DFT results

* Pb2CrReO6 (Fm-3m): DFT (r2SCAN) net magnetization 0.34 μ_B/atom
* HgMg2SeTe2 (P3m1, no. 156): DFT (PBEsol) volume per atom 31.3 Å³/atom
* W6Mo (Fmmm, no. 69), biaxially strained by -1% in the (010) plane: PET-OMat-S (machine-learned potential) volume per atom 15.9 Å³/atom
* cubic KBH4 (F-43m, no. 216), ε_[110] = +2%, uniaxial: WC volume per atom 11.8 Å³/atom; vs measured: unstrained KBH4 (P42/nmc): volume 12.01 Å³/atom (diffraction)
* PbSrHfNbO6 (F-43m, no. 216): DFT (PBE) density of states within about 0.2 eV of the Fermi energy 0.342 states/eV per atom
* ordered Sn0.25Si0.75 (R3m, no. 160), in the GeSi3 lattice: GFN1-xTB (tight binding) (remark: without LO-TO splitting) maximum zone-center phonon frequency (no LO-TO splitting) 512 cm⁻¹
* Ag2ZnPbS4 (I-42m, no. 121), biaxially strained by +1.2% in the (100) plane: DFT (PBEsol) (remark: doubtful) density of states within about 0.2 eV of the Fermi energy 0.274 states/eV per atom
* 1T-HfS2 (P-3m1, no. 164), biaxially strained by -1.5% in the (0001) plane: GW (G0W0@LDA) computed energy band gap 1.67 eV; vs measured: unstrained HfS2 (P-3m1): band gap 1.7 eV
* Ag3CuI4 (P-43m, no. 215), biaxially strained by +1.6% in the (110) plane: DFT (r2SCAN) (remark: doubtful: it includes the strain energy of another functional's geometry) strain energy 4.308 meV/atom
* IrCuAl2 (P63mc, no. 186), ε_[1-100] = +1.2%, uniaxial: SevenNet-0 (machine-learned potential) volume per atom 14.7 Å³/atom
* NaC12 (P6/mmm, no. 191): PET-OMat-S (machine-learned potential) (remark: doubtful: it includes the strain energy of another functional's geometry) ΔEf -0.11 eV/atom
* Ba2MnFeO6 (P4/mmm), -2.4% uniaxial strain along [100], other dimensions held: DFT (PBEsol) net magnetization 0.67 μ_B/atom